Calculated properties

PBEsol predicts that PtGeTe [Pca21, No. 29] has a net spin moment of 0.0 μB per atom.

r2SCAN predicts that Ni2Be2Si (11-21) [P3m1, No. 156] (without spin polarization) has a surface formation energy of 2.2 J m-2.

r2SCAN predicts that SnBrF [Pnma, No. 62] has a bulk modulus K of 14 GPa.

HSE06 gives NaMoO2 [P-1, No. 2] a volume of 10 Å³/atom.

strained cells' stresses (r2SCAN+rVV10) gives CaSb2Te4 [R-3m] a longitudinal modulus used as AMSET input of 59 GPa.

r2SCAN+rVV10 predicts that Lu3GaSe2 [Immm] has a calculated band gap Eg of 0.0 eV.

r2SCAN+rVV10 predicts that WSBr [F-43m, No. 216] has a maximum eigenvalue of the hole effective-mass tensor of 7.83 m_e, an energy separation between the highest and second-highest valence bands at the VBM k-point of 0.00 eV, a minimum splitting between the top two valence bands near the VBM of 0.00 eV and a splitting between the spin-up and spin-down valence band maxima of 0.00 eV.

r2SCAN gives CsBa2GeO4F [I4/mcm, No. 140] a volume of 18 Å³/atom.

r2SCAN+rVV10 predicts that Sm11Ni4In9 [Cmmm, No. 65] (remark: 4f moments left out) has a net spin moment of 0.0 μB per atom.

r2SCAN gives Pd4Pt16As5Se11 (11-1) [P1, No. 1] a surface formation energy of 1.0 J m-2.

r2SCAN gives Al3SiP2ON7 [Pm, No. 6] a volume of 11 Å³/atom.

r2SCAN+rVV10 predicts that Ta2As [P4/nmm, No. 129] has a shear modulus μ of 85 GPa and an E-modulus of 212 GPa.

r2SCAN predicts that α-La2WO6 has a volume of 15 Å³/atom. When it is measured, the volume is 15.04 Å³/atom (298 K, diffraction).

r2SCAN predicts that cubic CsLiMoO4 (110) has a surface formation energy of 0.3 J m-2.

r2SCANh predicts that ZnBe2N2 [I4/mmm] has a formation enthalpy of -0.8 eV per atom.

G0W0 from HSE06 predicts that PbSn2PoTe2 [I4/mmm, No. 139] (start: HSE06, carriers: electrons) has a G0W0 electron effective mass along the lightest direction of 0.17 m_e, a G₀W₀ conduction-band effective mass in the heavy-mass direction of 0.17 m_e, an assured conduction-band density of states effective mass in the G0W0 approximation of 1.32 m_e, a G₀W₀ conduction-band complexity factor of 21.1 and an assured Fermi surface complexity factor for electrons from G0W0 of 21.1.

perturbation theory (r2SCAN) predicts that Pb4AsP3 [P-1] has an AMSET input high-frequency relative permittivity of 16.2.

strained cells' stresses (r2SCAN+rVV10) gives Mg2As2Te2Se3 [P-3m1, No. 164] (temperature: 600, carriers: electrons, doping: 19) a longitudinal modulus used as AMSET input of 75 GPa.

r2SCAN predicts that the (211) surface of Sc2TcNi [P4/mmm] has a work function of 3.3 eV.

LDA predicts that Pd3Zn [P4/mmm, No. 123] has a bulk modulus K of 207 GPa.

HSE06+D3 gives AgAlP2S6 [P-31c, No. 163] a calculated Eg (direct) of 3.23 eV, a mass per unit volume of 3.30 g/cm3 and an energy relative to competing phases of 6 meV per atom.

r2SCAN predicts that Dy3Er3Pb2B2 (010) [Pmmm, No. 47] has a surface formation energy of 1.1 J m-2.

r2SCAN+rVV10 predicts that MgIn3SnP5 [C2221] has a bulk modulus K of 68 GPa.

r2SCAN gives Al2BC [P3m1] a net spin moment of 0.0 μB per atom.